Simulation summary

ordered AgTe₀.₅S₁.₅ (space group Cc)
functional: r2SCAN+rVV10
calculated E_gap: 1.3 eV

BaSi2-type BaGe₂
functional: HSE06
calculated E_gap: 0.9 eV
lab value: band gap 1.0 eV (orthorhombic)

Ne₆₃Cl (space group Fm3̄m)
functional: HSE06
calculated E_gap: 0.0 eV

CaThV₂O₈ (space group I4̄m2)
functional: HSE06
calculated E_gap: 4.6 eV

NiSi₈As₈S₇ (space group P1)
functional: HSE06
calculated E_gap: 1.0 eV

CaSn4Te5 (space group R-3m)
functional: HSE06
calculated E_gap: 0.6 eV

Ag₂GeS₃ (space group P2₁2₁2₁)
functional: HSE06
calculated E_gap: 2.0 eV
lab value: Ag2GeS3 (Cmc21): optical gap 2.04 eV (extrapolated as for an indirect gap, at an unstated temperature, by diffuse reflectance, on a polycrystalline sample)

Rb₂In₂B₂P₄O₁₆(OH)₂ (space group P1̄)
functional: QSGW
calculated E_gap: 9.4 eV

ScNb₃O₉ (space group C2/c)
functional: PBE0
calculated E_gap: 6.0 eV

Fe₂Co₅Ni₅ (space group Pmm2)
functional: r²SCAN
calculated E_gap: 0.0 eV

β′-As₂Te₃ (space group P2₁/m), start: r²SCAN
functional: GW (G0W0 from r2SCAN)
calculated E_gap: 0.6 eV
lab value: As2Te3 (amorphous): optical gap 0.82 eV (298 K, Tauc gap)

CaPt₆B₄ (space group P3̄m1)
functional: r²SCAN
calculated E_gap: 0.0 eV

B1 GaN
functional: G0W0 with spin-orbit coupling
calculated E_gap: 1.9 eV
lab value: GaN (wurtzite, P63mc): band gap 3.39 eV (298 K)

RbScO₂ (space group R3̄m)
functional: HSE06
calculated E_gap: 4.9 eV

MgMoN2 (space group P63/mmc)
functional: HSE06
calculated E_gap: 1.3 eV

Al4C2SeS (space group I-4)
functional: r2SCANh
calculated E_gap: 2.4 eV

Ag₂Al₂TeS₃ (space group C2)
functional: HSE06
calculated E_gap: 2.6 eV

Ag₄CdSi₂S₇ (space group Cc)
functional: HSE06
calculated E_gap: 2.4 eV

K₅La₄Si₄O₁₆F (space group I4̄)
functional: DD-r2SCANH with spin-orbit coupling
calculated E_gap: 8.7 eV

Zn₁₆SnGe₈Si₇N₃₂ (space group P1)
functional: r2SCANh
calculated E_gap: 3.7 eV

CaZrTi₂O₇ (space group P1̄)
functional: HSE06
calculated E_gap: 4.6 eV

Cd₂Sn₂Sb₃P (space group C2)
functional: HSE06
calculated E_gap: 0.3 eV

cubic BaSnO₃ (space group Pm3̄m)
functional: HSE06
calculated E_gap: 2.5 eV
lab value: band gap 3.1 eV (perovskite)

Mg₂(BO₃)F (space group Pnma)
functional: HSE06
calculated E_gap: 6.6 eV